PET-OMat-S (machine-learned potential) predicts that rhombohedral Ag1 Se2 Tl1 (R3m) has an energy of formation of -0.2 eV/atom.
MEAM (force field) predicts that PtNi5 (Pmmm) (-3% uniaxial strain along [001]) has an energy relative to the unstrained cell of 8.108 meV/atom and a uniaxial stress, positive in tension of -7.839 GPa.
GGA-PBEsol predicts that orthorhombic yttrium orthoaluminate (remark: without LO-TO splitting) has a top optical phonon of 716 cm-1.
When ZnS (F-43m) is measured, the volume is 19.09 Å³/atom (diffraction). vdW-DF-cx predicts that sphalerite (zinc sulfide) has a volume of 19 Å³/atom.
r²SCAN predicts that SrRuO3 (Pnma) (+2.4% biaxial strain in the (100) plane, other dimensions held) has a mean distance to the nearest neighbour of 2.114 Å, a shortest distance from Ru to its first shell of neighbours of 2.005 Å and a longest distance from Ru to its first shell of neighbours of 2.039 Å.
HSE06@PBE gives monoclinic lanthanum tantalate (P2/c) a calculated smallest direct gap of 6.124 eV.
GGA-PBEsol gives Sr2HfTiO6 (P4/mmm) a volume of 13 Å³/atom.
Experimentally, unstrained PbS (Fm-3m) has a band gap of 0.41 eV (bulk). GGA-PBE predicts that B1 lead sulfide (+0.75% biaxial strain in the (001) plane) has a calculated band gap of 0.5 eV.
PBE+D3(BJ) predicts that trigonal Pt1 S5 Se1 Sn2 (P3m1) (+1% uniaxial strain along [0001]) has an energy relative to the unstrained cell of 0.057 meV/atom and a uniaxial stress, positive in tension of 0.260 GPa.
In the lab, CsHgF3 (Pm-3m) shows a volume of 19.09 Å³/atom (diffraction). PET-MAD-S 1.6+D3(BJ) (machine-learned potential) predicts that cubic perovskite CsHgF3 (Pm-3m) has a volume of 19 Å³/atom.
GGA-PBEsol gives cubic Al1 Pt1 (Pm-3m) (on the lattice of NiPt) a mean distance to the nearest neighbour of 2.550 Å and a mean distance from the Al site to its 8 nearest neighbours of 2.550 Å.
r²SCAN gives orthorhombic Cd3 Pb3 S1 Te5 (Pmmm) (remark: doubtful) a density of states within about 0.4 eV of the Fermi level of 0.142 states/eV per atom.
LAK gives monoclinic Mo1 S4 Se4 W3 (Cm) (+1.6% biaxial strain in the (100) plane, other dimensions held) a calculated band gap of 1.0 eV.
optB88-vdW predicts that tetragonal Pb1 Te2 Zn1 (I4/mcm) (at 3 GPa) has a calculated band gap of 0.0 eV.
GGA-PBE gives hexagonal Pb1 Se2 Ta1 (P-6m2) (-1% uniaxial strain along [11-20]) (remark: doubtful) an energy relative to the unstrained cell of 0.788 meV/atom.
GGA-PBE predicts that trigonal Cd1 Mg1 O6 Zn4 (P3m1) has a calculated smallest direct gap of 0.383 eV.
LDA predicts that tetragonal Br2 Cs2 Na2 O1 (I4/mmm) (remark: doubtful: it includes the strain energy of another functional's geometry) has an energy of formation of -1.5 eV/atom.
r²SCAN predicts that Au2Cu2In3Sn (Pmm2) has a volume of 20 Å³/atom.
LAK gives trigonal Hg2 S1 Se1 (P3m1) (-3.6% biaxial strain in the (0001) plane) an energy relative to the unstrained cell of 19.13 meV/atom and a mean in-plane stress, positive in tension of -2.842 GPa.
RPBE predicts that rhombohedral Co2 Ni1 Rh1 (R-3m) has a calculated band gap of 0.0 eV.
Experiment gives Ni (fcc, Fm-3m) a density of 8.9 g/cm³ (298 K). GGA-PBE gives tetragonal nickel (I4/mmm) a density of 9.008 g/cm³, a mean distance to the nearest neighbour of 2.482 Å, a lattice constant a of 2.483 Å, a lattice constant c of 3.510 Å and a mean distance from the Ni site to its 12 nearest neighbours of 2.483 Å.
Measurements on unstrained WSe2 (2H, P63/mmc) find a = 3.286 Å. Measurements on unstrained WSe2 (P63/mmc) find a density of 9.32 g/cm³. PBE+D3(BJ) gives 2H-WSe2 (P63/mmc) (-1.5% biaxial strain in the (0001) plane) a lattice constant a of 3.231 Å, a lattice constant c of 12.87 Å, a density of 9.755 g/cm³, a mean distance to the nearest neighbour of 2.528 Å, a shortest distance from Se to its first shell of neighbours of 2.528 Å and a longest distance from Se to its first shell of neighbours of 2.528 Å.
GGA-PBEsol predicts that rhombohedral As1 In2 P1 (R3m) (+1.5% biaxial strain in the (0001) plane) has an energy relative to the unstrained cell of 4.537 meV/atom and a mean in-plane stress, positive in tension of 1.786 GPa.
GGA-PBEsol predicts that wurtzite indium antimonide (+1.5% uniaxial strain along [1-100]) has an energy relative to the unstrained cell of 1.242 meV/atom and a uniaxial stress, positive in tension of 0.816 GPa.